Compound, Space group, Case, Functional, Remark, Result, expt.
BeCdS2, Pna2_1, -, "a hybrid's calculation of manganese's light (HSE06 ΔSCF on r2SCAN+U's structure, scaled to measurement)", -, E_em(Mn²⁺) 2.157 eV, -
O48Pb16TaTi15, I4mm, -, r2SCAN meta-GGA, -, formation enthalpy -2.53 eV atom⁻¹, -
CaIn, I4/mmm, -, r2SCAN meta-GGA, -, volume per atom 28.2 Å3/atom, -
GeLa4Ni3(0 0 1) surface, Pmm2, ISPIN = 1, r2SCAN meta-GGA, -, surface energy σ 0.63 J m⁻², -
GdCrO3, Pnma, -, HSE06 hybrid DFT, -, theoretical lowest direct bandgap 4.48 eV, "optical gap = 3.21 eV (from a Tauc plot for a direct gap, at an unstated temperature, by diffuse reflectance, on a powder)"
Mg3MoO6, R3, -, r2SCAN+rVV10, -, crystal density 4.25 g/cm3; energy above the lowest-energy combination of other phases 30 meV/atom; cohesive energy 5.54 eV atom⁻¹, -
SrGa2Te4, Cccm, -, r2SCAN+rVV10, -, incompressibility 28 GPa, -
Mg16O32SnTi7(1 1 -1) surface, C2, -, r2SCAN meta-GGA, may be polar, surface energy σ 1.74 J m⁻², -
B-type O3Sc2, C2/m, -, r2SCAN meta-GGA, -, formation enthalpy -3.79 eV atom⁻¹, "O3Sc2 (C-type, Ia-3): formation enthalpy = -1906 kJ/mol"
B2Mo2Ru(2 2 1) surface, Pnnm, -, the study of adsorption in BEEF-vdW (on RPBE's structures), -, BEEF-vdW ensemble spread in ΔE_ads(CO) 0.13 eV, -
BaMn2P2, I4/mmm, -, r2SCAN meta-GGA, -, largest atomic magnetic moment 3.70 μ_B; saturation magnetization 0.00 T, "ordered moment = 4.2 μB (ThCr2Si2-type tetragonal, powder, for Mn, neutron diffraction)"
BaZnSnS4, Fdd2, -, r2SCAN+rVV10, -, incompressibility 38 GPa, -